Computed values

DFT (PBE) gives Ca2Pt (Pnnm) a volume of 31.8 Å³ per atom.
HSE06 hybrid DFT gives Fe2O3 (C2/m) a volume of 11.0 Å³ per atom. As measured, Fe2O3 (R-3c) has a volume of 10.06 Å³/atom (diffraction).
DFT (PBE) gives Gd2RhPd3Sn2 (R3m) a volume of 19.7 Å³ per atom.
r2SCAN+U predicts that Co6OF11 (Amm2) has a volume of 11.5 Å³ per atom.
DFT (PBE) gives K4NaMn6Sb6 (I4/mmm) a volume of 27.7 Å³ per atom.
r2SCAN+D4 gives P2O2F4 (P-1) a volume of 14.9 Å³ per atom.
r2SCAN+rVV10 gives Cr2H(NH2)5 (Pm) a volume of 8.8 Å³ per atom.
r2SCAN meta-GGA gives CuScS2 (P1) (ISPIN = 1) a volume of 18.3 Å³ per atom. In experiments on CuScS2 (P3m1), the volume is 18.40 Å³/atom (diffraction).
r2SCAN meta-GGA predicts that Bi2SiO5 (Aem2) (ISPIN = 1) has a volume of 13.8 Å³ per atom.
HSE06 hybrid DFT gives KF (Fm-3m) a volume of 19.3 Å³ per atom. In experiments on KF (Fm-3m), the volume is 19.11 Å³/atom (diffraction).
r2SCAN meta-GGA gives MnFeNiPt2 (Cm) a volume of 13.8 Å³ per atom.
HSE06 hybrid DFT predicts that Ca(BH4)2 (P-4n2) has a volume of 11.4 Å³ per atom.